We ran r2SCAN meta-GGA on Co2AlSi2 (P-3m1) ((0001) in-plane biaxial strain of -2%) and found that its volume is 11.7 Å³ per atom.
When Mo4Al (I4/m) is calculated with MS1, the volume is 15.4 Å³ per atom.
When Rb2Sc2Sb2S (I4/mmm) is calculated with DFT (PBEsol), the volume is 31.0 Å³ per atom.
Experimentally, As2Se3 (C2/m) at ambient pressure has a volume of 23.13 Å³/atom (diffraction). We ran r²SCAN+D3(BJ) on arsenic triselenide (C2/m) (P = 1.5 GPa) and found that its volume is 22.8 Å³ per atom.
We ran HSE06 hybrid DFT on La4Pd3Rh (P-1) ((001) in-plane biaxial strain of +1%) and found that its volume is 25.4 Å³ per atom.
We ran r2SCAN meta-GGA on dititanium oxide (P4_2/mnm) and found that its volume is 12.2 Å³ per atom.
We ran MS0 on MgZrAu (P-62m) (remark: doubtful: it relaxed to a cell whose proportions differ from the given one's by over 8%) and found that its volume is 19.6 Å³ per atom.
We ran rMS-RPBEl on TiNi6Ge (P4/mmm) and found that its volume is 11.3 Å³ per atom.
When Cs2NbBr2I4 (I4/mmm) is calculated with DFT (PBEsol), the volume is 38.6 Å³ per atom.
We ran DFT (PBEsol) on ordered Hg0.375Zn0.625S0.75Te0.25 (P3m1) (uniaxially strained by -0.5% along [0001]) and found that its volume is 23.5 Å³ per atom.
When InBN2 (R3m) is calculated with SCAN, the volume is 10.5 Å³ per atom.
We ran DFT (PBEsol) on CrGaB2O6 (R-3) and found that its volume is 8.6 Å³ per atom.